Computed values

| compound | symmetry | case | functional | remark | result | expt. |
|---|---|---|---|---|---|---|
| Rb12IClBr10 | C2/m | at 3 GPa | DFT-PBEsol | - | mean electron effective mass 0.29 electron masses | - |
| HfS2 | - | sheet, +1.5% biaxial strain in its plane | DFT-PBEsol | - | hole mass (harmonic mean over directions) 0.245 m_e; energy relative to the unstrained cell 4.161 meV/atom; mean in-plane stress, positive in tension 1.399 N/m | - |
| ordered Si0.5Ge0.4Sn0.1 | R3m | at 1 GPa | DFT-PBEsol | - | calculated band gap 0.00 eV | - |
| RhCo11 | Pmm2 | - | DFT-PBEsol | - | net magnetic moment 1.50 μB per atom | - |
| Sb2Se2Te | - | atomically thin sheet, +2.25% biaxial strain in its plane | revPBE+SOC | doubtful | electron affinity 5.02 eV | - |
| Bi2Sb2P3I3 | Cm | +1% biaxial strain in the (001) plane, other dimensions held | PBE+D3(BJ) | - | mean distance to the nearest neighbour 2.720 Å; shortest distance from Bi to its first shell of neighbours 2.653 Å; longest distance from Bi to its first shell of neighbours 2.674 Å | - |
| Pt2Al3 | P-3m1 | at 15 GPa | DFT-PBE | - | calculated band gap 0.00 eV | - |
| Bi2Se2Te | - | atomically thin sheet, -0.75% biaxial strain in its plane | DFT-PBE | - | mean distance to the nearest neighbour 2.962 Å; height between the outermost atoms 7.370 Å; shortest distance from Te to its first shell of neighbours 3.261 Å; longest distance from Te to its first shell of neighbours 3.261 Å | - |
| HfTi2Ni3Sn3 | Imm2 | +1.6% uniaxial strain along [001] | vdW-DF2 | - | calculated smallest direct gap 0.671 eV | - |
| Sc4LiPb | P-6m2 | - | SevenNet-0 (machine-learned potential) | - | volume 23.5 Å³ per atom | - |
| ordered Si0.5Ge0.5 | R-3m | -1.5% biaxial strain in the (11-20) plane, other dimensions held | DFT-PBEsol | - | calculated band gap 0.26 eV | Si0.5Ge0.5 (alloy, amorphous): optical gap = 1.45 eV (film, hydrogenated a-Si,Ge:H, about 50 at.% Ge, glow discharge, Tauc plot) |
| B2NP | Cmm2 | at 1 GPa | PBEsol0 | - | calculated band gap 1.79 eV | - |
| MgSiSb2 | R-3m | - | DFT-PBE | - | density of states within about 0.2 eV of the Fermi level 0.549 states/eV per atom | - |
| Ge4ScBi3Te10 | Pm | -0.75% biaxial strain in the (001) plane | DFT-r2SCAN | - | volume 32.3 Å³ per atom | - |
| La2TiFeS6 | Fm-3m | - | SevenNet-l3i5 (machine-learned potential) | - | formation energy -1.39 eV per atom | - |
| w-AlN | - | +1% biaxial strain in the (0001) plane, other dimensions held | MEAM (force field) | - | energy relative to the unstrained cell 3.367 meV/atom; mean in-plane stress, positive in tension 5.030 GPa | - |
| V3CrO6 | C2 | - | DFT-r2SCAN | - | net magnetic moment 0.00 μB per atom | - |
| CdZn7O8 | Amm2 | on the lattice of MgZn7O8 | AM05 | - | mean electron effective mass 0.13 electron masses | - |
| HfZr3Nb2N6 | P3m1 | +1% biaxial strain in the (0001) plane | DFT-PBE | - | density of states within about 0.4 eV of the Fermi level 0.373 states/eV per atom | - |
| ordered Mg0.5Zn0.5S0.75Se0.25 | P3m1 | +0.8% biaxial strain in the (0001) plane | DFT-PBEsol | - | lowest optical phonon at the zone centre (negative if imaginary) 53.77 cm⁻¹; mean electronic relative permittivity 5.283; long-wavelength refractive index (mean over directions) 2.299 | - |
| L12-ordered Fe3Au | - | - | PET-OMat-S (machine-learned potential) | - | lowest optical phonon at the zone centre (negative if imaginary) 119.9 cm⁻¹ | - |
| ordered Ga0.5Al0.5Sb | P3m1 | - | PET-OMAD-S (machine-learned potential) | - | lowest optical phonon at the zone centre (negative if imaginary) 43.51 cm⁻¹ | - |
| ScLuF6 | P2/m | - | DFT-r2SCAN | - | lowest optical phonon at the zone centre (negative if imaginary) -85.10 cm⁻¹; mean electronic relative permittivity 2.492; long-wavelength refractive index (mean over directions) 1.579 | - |
| Ca3Co2Pt2P4 | P-3m1 | - | DFT-PBE | - | volume 18.6 Å³ per atom | - |
| RuCoMnNi | Pmmm | on the lattice of RuCoPdNi | DFT-PBE | doubtful | net magnetic moment 0.97 μB per atom | - |
| ordered In0.75Al0.25P | P3m1 | - | HSE03 | - | calculated band gap 1.56 eV | In0.75Al0.25P (alloy, P63mc): band gap = 2.05 eV (nanostructure, 300 K, cathodoluminescence) |
| ordered CdS0.5Se0.5 | C2/m | +0.75% biaxial strain in the (100) plane | DFT-PBE | - | longest distance from Cd to its first shell of neighbours 3.063 Å | - |
| TiPt3SSe7 | Pm | +0.8% uniaxial strain along [010] | DFT (LDA) | - | calculated band gap 0.00 eV | - |
| ordered In0.75Ga0.25Se0.5S0.5 | P3m1 | - | PET-MAD-S 1.6+D3(BJ) (machine-learned potential) | - | lowest optical phonon at the zone centre (negative if imaginary) 20.48 cm⁻¹ | - |
| CaSnSe2 | R-3m | +2.25% biaxial strain in the (11-20) plane | DFT-PBE | - | hole mass (harmonic mean over directions) 0.289 m_e; energy relative to the unstrained cell 7.611 meV/atom; mean in-plane stress, positive in tension 1.940 GPa | - |
| ordered Fe3Ge0.5Si0.5 | P4/mmm | +2% biaxial strain in the (001) plane | DFT-PBE | - | lattice constant a 3.690 Å; lattice constant c 6.986 Å; density 7.608 g/cm³; mean distance to the nearest neighbour 2.527 Å; shortest distance from Fe to its first shell of neighbours 2.513 Å; longest distance from Fe to its first shell of neighbours 2.609 Å | - |
| orthorhombic PtSi | Pnma | +1.2% shear strain between [100] and [001] | DFT-PBEsol | - | density of states within about 0.2 eV of the Fermi level 0.225 states/eV per atom; energy relative to the unstrained cell 0.638 meV/atom; shear stress 1.167 GPa | - |